Simulation summary

Task: estimate the optB88-vdW result for Sr2TeI2 (P-3m1, trigonal).
Answer: volume 42.2 Å3/atom

Task: estimate the PET-OMat-S (machine-learned potential) result for Mg2SeS (P-4m2, tetragonal) (m/n superlattice, m = 3, n = 3).
Answer: volume 25.0 Å3/atom

Q: What does LDA give for Y2RuAl (P4/mmm, tetragonal)?
A: The volume is 20.3 Å3/atom.

Task: estimate the PET-OMAD-S (machine-learned potential) result for CSi3 (Cm, monoclinic).
Answer: volume 14.4 Å3/atom

Q: What does SevenNet-l3i5 (machine-learned potential) give for CsK3Au2Sb2 (Pm) (remark: doubtful: it relaxed to a cell whose proportions differ from the given one's by over 8%)?
A: The volume is 37.6 Å3/atom.

Task: estimate the r2SCAN+SOC result for Nb2V3Al (R-3m, rhombohedral).
Answer: volume 15.2 Å3/atom

Q: What does PET-OMAD-S+D3(BJ) (machine-learned potential) give for cinnabar (mercuric sulfide) (P3221, trigonal)?
A: The volume is 21.5 Å3/atom.
Measurements on it find a volume of 23.55 Å³/atom (diffraction).

Q: What does HSE06 give for CaHfN2 (I41/amd)?
A: The volume is 12.8 Å3/atom.

Q: What does r2SCAN+SOC give for Zr3C2 (P-3m1, trigonal)?
A: The volume is 15.7 Å3/atom.

Q: What does r2SCAN+rVV10 give for GeZr2S3Se3 (P3m1)?
A: The volume is 23.1 Å3/atom.

Q: What does PBEsol give for Zn4SSe2Te (R3m, rhombohedral)?
A: The volume is 18.7 Å3/atom.

Q: What does MACE-MPA-0 (machine-learned potential) give for Pt4GaSn (P4/mmm)?
A: The volume is 18.3 Å3/atom.

Q: What does CHGNet 0.3.0 (machine-learned potential) give for LiRuF6 (P312, trigonal) (+3% biaxial strain parallel to (11-20))?
A: The volume is 13.4 Å3/atom.

Task: estimate the MACE-MPA-0 (machine-learned potential) result for LaPt2CuSi2 (P-3m1).
Answer: volume 17.9 Å3/atom

Task: estimate the PBEsol result for Ag2CaO4 (I41/a, tetragonal).
Answer: volume 12.5 Å3/atom

Q: What does B3PW91 give for cubic perovskite barium metasilicate?
A: The volume is 10.9 Å3/atom.

Task: estimate the PBEsol result for Ba6ZrO8 (Fm-3m).
Answer: volume 20.3 Å3/atom

Task: estimate the optB88-vdW result for HfZrGe2O8 (Cm, monoclinic) (P = 20 GPa).
Answer: volume 11.4 Å3/atom

Task: estimate the HISS result for Zr2Fe2Ga (C2/m, monoclinic).
Answer: volume 15.7 Å3/atom

Task: estimate the r2SCAN+D4 result for NaIO3 (sodium iodate) (R3m, rhombohedral).
Answer: volume 17.5 Å3/atom
When NaIO3 (Pna21) is measured, the volume is 14.94 Å³/atom (diffraction).

Q: What does r2SCAN+D3(BJ) give for Zr2S3Se (Pm, monoclinic)?
A: The volume is 23.3 Å3/atom.

Q: What does PET-OMat-S (machine-learned potential) give for Cd3Zn2SeTe4 (R3m, rhombohedral)?
A: The volume is 32.3 Å3/atom.

Task: estimate the LDA result for epsilon-FeSi-type nickel monosilicide (-2.4% strain applied along the [111] axis).
Answer: volume 10.8 Å3/atom
Experimentally, unstrained NiSi (Pnma) has a volume of 12.10 Å³/atom (diffraction).

Task: estimate the r2SCAN+rVV10 result for CaNi2PtAl2 (Cmmm, orthorhombic).
Answer: volume 15.5 Å3/atom

Q: What does HSE06 give for PbMgZn2Se2Te2 (Cm, monoclinic)?
A: The volume is 27.6 Å3/atom.

Q: What does r2SCAN+SOC give for Au3Zn2Al (Cmmm) (at 2.5 GPa)?
A: The volume is 15.4 Å3/atom.

Q: What does PET-MAD-S 1.6 (machine-learned potential) give for TlAgSe (P4/nmm, tetragonal)?
A: The volume is 26.2 Å3/atom.
Experiment gives TlAgSe (Pnma) a volume of 25.11 Å³/atom (diffraction).

Task: estimate the r²SCAN result for MgCdZnTe3 (Imm2, orthorhombic).
Answer: volume 32.5 Å3/atom

Task: estimate the HSE06 result for Ba4SnGe3O12 (P1, triclinic).
Answer: volume 17.5 Å3/atom

Task: estimate the r²SCAN result for Na2BaSiSe4 (I-42m, tetragonal).
Answer: volume 28.1 Å3/atom

Task: estimate the HSE06 result for Ru4Al3Si (Pmmm, orthorhombic).
Answer: volume 12.8 Å3/atom

Task: estimate the r²SCAN result for Sr4As2ClBr (P2/m, monoclinic).
Answer: volume 32.3 Å3/atom